{"compound": "wurtzite zinc telluride", "method": "PET-OMat-S+D3(BJ) (machine-learned potential)", "elastic stiffness c44 [GPa]": 16.63, "ν_VRH": 0.318, "longitudinal sound speed in the polycrystalline material [km s⁻¹]": 3.676, "transverse acoustic velocity v_T in polycrystalline form [km s⁻¹]": 1.898, "Debye temperature derived from elastic moduli [K]": 207.8, "observed": "ZnTe (F-43m): Poisson's ratio = 0.3 (isotropic average of measured elastic constants), longitudinal speed of sound = 3.8 km/s (298 K); ZnTe (zincblende, F-43m): Debye temperature = 223 K (from elastic constants, low-temperature limit)"}
{"compound": "Y2Ga2Ge2N", "space_group": "No. 139", "method": "PET-OMAD-S (machine-learned potential)", "elastic stiffness c44 [GPa]": 37.43, "ν_VRH": 0.263, "longitudinal sound speed in the polycrystalline material [km s⁻¹]": 4.930, "transverse acoustic velocity v_T in polycrystalline form [km s⁻¹]": 2.796, "Debye temperature derived from elastic moduli [K]": 352.1}
{"compound": "Mg3SnSe2Te2", "space_group": "R3m", "method": "PET-MAD-S 1.6 (machine-learned potential)", "elastic stiffness c44 [GPa]": 32.85, "ν_VRH": 0.257, "longitudinal sound speed in the polycrystalline material [km s⁻¹]": 4.300, "transverse acoustic velocity v_T in polycrystalline form [km s⁻¹]": 2.459, "Debye temperature derived from elastic moduli [K]": 278.1}
{"compound": "HfCrAl6", "space_group": "No. 123", "method": "PET-OMat-S (machine-learned potential)", "elastic stiffness c44 [GPa]": 85.53, "ν_VRH": 0.188, "longitudinal sound speed in the polycrystalline material [km s⁻¹]": 6.425, "transverse acoustic velocity v_T in polycrystalline form [km s⁻¹]": 3.983, "Debye temperature derived from elastic moduli [K]": 520.1}
{"compound": "AuNiSn", "space_group": "No. 189", "method": "MACE-MPA-0 (machine-learned potential)", "elastic stiffness c44 [GPa]": 6.66, "ν_VRH": 0.467, "longitudinal sound speed in the polycrystalline material [km s⁻¹]": 3.156, "transverse acoustic velocity v_T in polycrystalline form [km s⁻¹]": 0.782, "Debye temperature derived from elastic moduli [K]": 102.9}
{"compound": "Fe2Ga", "space_group": "P-3m1", "method": "PET-OMat-S (machine-learned potential)", "elastic stiffness c44 [GPa]": 53.90, "ν_VRH": 0.312, "longitudinal sound speed in the polycrystalline material [km s⁻¹]": 5.080, "transverse acoustic velocity v_T in polycrystalline form [km s⁻¹]": 2.655, "Debye temperature derived from elastic moduli [K]": 381.0}
{"compound": "Mn2Nb5", "space_group": "No. 139", "method": "SevenNet-0 (machine-learned potential)", "elastic stiffness c44 [GPa]": 26.59, "ν_VRH": 0.436, "longitudinal sound speed in the polycrystalline material [km s⁻¹]": 5.093, "transverse acoustic velocity v_T in polycrystalline form [km s⁻¹]": 1.719, "Debye temperature derived from elastic moduli [K]": 229.6}
{"compound": "HfPdGa", "space_group": "P-62m", "method": "PBEsol", "elastic stiffness c44 [GPa]": 92.27, "ν_VRH": 0.321, "longitudinal sound speed in the polycrystalline material [km s⁻¹]": 4.575, "transverse acoustic velocity v_T in polycrystalline form [km s⁻¹]": 2.348, "Debye temperature derived from elastic moduli [K]": 305.9}
{"compound": "Pt3Ir2Co5", "space_group": "No. 156", "method": "PET-OMat-S (machine-learned potential)", "elastic stiffness c44 [GPa]": 46.10, "ν_VRH": 0.344, "longitudinal sound speed in the polycrystalline material [km s⁻¹]": 4.628, "transverse acoustic velocity v_T in polycrystalline form [km s⁻¹]": 2.256, "Debye temperature derived from elastic moduli [K]": 318.1}
{"compound": "HfTiV2Pd12", "space_group": "No. 139", "method": "MACE-MPA-0 (machine-learned potential)", "elastic stiffness c44 [GPa]": 114.0, "ν_VRH": 0.279, "longitudinal sound speed in the polycrystalline material [km s⁻¹]": 5.279, "transverse acoustic velocity v_T in polycrystalline form [km s⁻¹]": 2.923, "Debye temperature derived from elastic moduli [K]": 390.2}
{"compound": "Ru2CoNiAl4", "space_group": "P4mm", "method": "PET-OMat-S (machine-learned potential)", "elastic stiffness c44 [GPa]": 114.2, "ν_VRH": 0.270, "longitudinal sound speed in the polycrystalline material [km s⁻¹]": 6.603, "transverse acoustic velocity v_T in polycrystalline form [km s⁻¹]": 3.706, "Debye temperature derived from elastic moduli [K]": 525.5}
{"compound": "Cs2CdF4", "space_group": "I4/mmm", "method": "HSEsol", "elastic stiffness c44 [GPa]": 9.77, "ν_VRH": 0.327, "longitudinal sound speed in the polycrystalline material [km s⁻¹]": 3.378, "transverse acoustic velocity v_T in polycrystalline form [km s⁻¹]": 1.713, "Debye temperature derived from elastic moduli [K]": 208.8}